chalcopyrite-type zinc silicon phosphide | r2SCAN | electronic permittivity 9.49 | ionic permittivity 1.74 | refractive index 3.08 | birefringence 0.016 | reflectance below the gap 0.260 | electronic polarisability 13.3 Å³ per formula unit [observed: electronic permittivity = 9.26 (in the basal plane, 300 K, infrared reflectivity), refractive index = 3.31 (at 600 nm, in the basal plane, 300 K), size of the birefringence = 0.007 (at 2066 nm, 300 K)]
C12H8Cl2MnN4 in P2_1/c | r²SCAN+rVV10 and HSE06 | electronic permittivity 2.89 | ionic permittivity 1.43 | refractive index 1.70 | birefringence 0.292 | reflectance below the gap 0.067 | electronic polarisability 28.7 Å³ per formula unit
tungsten pentafluoride in C2/c | r²SCAN+U+rVV10 and HSE06 | electronic permittivity 2.39 | ionic permittivity 3.11 | refractive index 1.55 | birefringence 0.110 | reflectance below the gap 0.046 | electronic polarisability 6.21 Å³ per formula unit
KH7C3O3 in C2/m | r²SCAN and r²SCAN+rVV10 | electronic permittivity 2.51 | ionic permittivity 1.84 | refractive index 1.58 | birefringence 0.021 | reflectance below the gap 0.051 | electronic polarisability 9.53 Å³ per formula unit
Ba2CaAl2As4 in C2/m | r²SCAN and r²SCAN+rVV10 | electronic permittivity 8.96 | ionic permittivity 7.77 | refractive index 2.99 | birefringence 0.142 | reflectance below the gap 0.249 | electronic polarisability 41.7 Å³ per formula unit
Na2Mn3Cl8 in R-3m | HSE06 | electronic permittivity 2.76 | refractive index 1.66 | birefringence 0.077 | reflectance below the gap 0.062 | electronic polarisability 27.8 Å³ per formula unit
Sr3Ge2B6O16 in P-1 | HSE06 | electronic permittivity 2.84 | refractive index 1.68 | birefringence 0.049 | reflectance below the gap 0.065 | electronic polarisability 26.8 Å³ per formula unit
CuInF6 in R-3 | HSE06 | electronic permittivity 2.83 | refractive index 1.68 | birefringence 0.042 | reflectance below the gap 0.065 | electronic polarisability 9.04 Å³ per formula unit
AuAlS2 in R-3m | HSE06 | electronic permittivity 6.63 | refractive index 2.58 | birefringence 0.324 | reflectance below the gap 0.194 | electronic polarisability 12.1 Å³ per formula unit
MnS6F2 in C2/m | HSE06 | electronic permittivity 4.16 | refractive index 2.04 | birefringence 0.235 | reflectance below the gap 0.117 | electronic polarisability 20.4 Å³ per formula unit
KUSi2O7 in P4/mbm | r²SCAN+U and HSE06 | electronic permittivity 2.85 | ionic permittivity 6.34 | refractive index 1.69 | birefringence 0.089 | reflectance below the gap 0.065 | electronic polarisability 15.9 Å³ per formula unit
BaCe2ZnS5 in I4/mcm | r²SCAN and HSE06 | electronic permittivity 6.10 | ionic permittivity 14.7 | refractive index 2.47 | birefringence 0.052 | reflectance below the gap 0.179 | electronic polarisability 32.2 Å³ per formula unit
Ba2ZnO3 in C2/c | HSE06 | electronic permittivity 3.79 | refractive index 1.95 | birefringence 0.040 | reflectance below the gap 0.103 | electronic polarisability 12.0 Å³ per formula unit
fluorite cadmium fluoride | r2SCAN | electronic permittivity 2.65 | ionic permittivity 5.25 | refractive index 1.63 | birefringence 0.000 | reflectance below the gap 0.057 | electronic polarisability 3.31 Å³ per formula unit [observed: electronic permittivity = 2.4, refractive index = 1.56 (C1 (fluorite), at 589 nm)]
yttrium oxyorthogermanate in P2_1/c | HSE06 | electronic permittivity 3.43 | refractive index 1.85 | birefringence 0.050 | reflectance below the gap 0.089 | electronic polarisability 11.5 Å³ per formula unit [observed: Y2GeO5 (phase not stated): refractive index = 1.848]
thulium(III) sulfide in R-3c | r2SCAN | electronic permittivity 5.62 | ionic permittivity 9.20 | refractive index 2.37 | birefringence 0.016 | reflectance below the gap 0.165 | electronic polarisability 17.4 Å³ per formula unit